Calculated properties

orthorhombic magnesium silicon nitride, +0.8% biaxial strain in the (001) plane by r²SCAN (remark: without LO-TO splitting) => highest Γ-point phonon frequency 963 cm-1; vs measured: unstrained MgSiN2 (wurtzite-derived orthorhombic, Pna21): highest zone-centre phonon 1026 cm⁻¹ (powder, Raman)
vanadium sulfide (V3S2) (I4/mmm, no. 139), at 6 GPa by HSE06+D3(BJ) => atomic volume 12.2 Å³/atom
K2FeGeTe4 (I-42m, no. 121) by r²SCAN+rVV10 => magnetic moment per atom 0.50 μB/atom
Si5C (Cm, no. 8) by N12 => atomic volume 15.9 Å³/atom
HfZrCB (P4/mmm, no. 123) by r²SCAN (remark: without LO-TO splitting) => highest Γ-point phonon frequency 586 cm-1
YLuPAsO8 (I-4m2) by TASK => CBM effective mass 0.70 m_0
La2Ir (P-3m1) by PET-OMat-S (machine-learned potential) (remark: without LO-TO splitting) => highest Γ-point phonon frequency 131 cm-1
strontium manganese arsenide (SrMn2As2) (I4/mmm, no. 139), at 0.5 GPa by HSE => atomic volume 22.5 Å³/atom
BaSrPdAg (Amm2) by GGA-PBEsol => electron-phonon resistivity at 300 K 18.5 μΩ cm
Fr2KScBr2Cl4 (I4/mmm) by r²SCAN+SOC => ΔH_f -2.32 eV atom⁻¹
ZrTiS4Br4 (C2, no. 5) by HSE06+D3 => calculated VBM–CBM gap 2.14 eV
intermetallic MgTiCu4 (F-43m, no. 216) by LDA => atomic volume 12.8 Å³/atom